Computed values

According to r2SCAN, Ir$_{3}$YB [Cm, #8] (spin-paired calculation) has a formation energy of -0.72 eV atom⁻¹.
At the r2SCAN level, MgV$_{2}$O$_{6}$ (magnesium metavanadate) [P$\bar{3}$1m, #162] shows a formation energy of -2.57 eV atom⁻¹. When MgV2O6 (C2/m) is measured, the formation enthalpy is -2200 kJ/mol (298 K, Kubaschewski's thermochemical tables).
At the r2SCAN level, Mo$_{3}$Li$_{4}$K$_{4}$Se$_{7}$ [Fm$\bar{3}$m, #225] shows a formation energy of -1.07 eV atom⁻¹.
At the r²SCAN+rVV10 level, SnNiF$_{8}$ [P$\bar{1}$, #2] shows a formation energy of -2.12 eV atom⁻¹.
According to r2SCAN, Ta4BC3 [Cmcm] has a formation energy of -0.73 eV atom⁻¹.
According to r²SCAN+U+rVV10, tetragonal strontium titanate has a formation energy of -3.48 eV atom⁻¹. As measured, SrTiO3 (Pm-3m) has a formation enthalpy of -398.9 kcal/mol.
At the r2SCAN level, Au$_{17}$Zr$_{36}$C$_{18}$P [P$\bar{6}$m2, #187] shows a formation energy of -0.78 eV atom⁻¹.
At the r²SCANh level, CuNaKP [Pmma, #51] shows a formation energy of -0.43 eV atom⁻¹.
At the r²SCAN+U level, Mo$_{3}$Rh$_{2}$O$_{12}$ [Pbcn, #60] shows a formation energy of -1.62 eV atom⁻¹.
At the r2SCAN level, W$_{10}$Ge$_{10}$Si$_{9}$ [C2/m, #12] (spin-paired calculation) shows a formation energy of -0.08 eV atom⁻¹.
According to r²SCAN+rVV10, Co$_{2}$Th [P6/mmm, #191] has a formation energy of -0.06 eV atom⁻¹.
At the r2SCAN level, Li$_{2}$ZrO$_{3}$ (lithium zirconate) [C2/c, #15] shows a formation energy of -2.92 eV atom⁻¹.
According to r²SCAN+rVV10, rhombohedral CaN2Sn [R-3m] has a formation energy of -0.70 eV atom⁻¹.
At the r2SCAN level, C54 TiGe2 [Fddd] shows a formation energy of -0.40 eV atom⁻¹.
At the HSE06 level, ZnIn2TiN4 [Pmn21] shows a formation energy of -0.43 eV atom⁻¹.
According to r2SCAN, orthorhombic Hg3PrTe [Cmcm] has a formation energy of -0.70 eV atom⁻¹.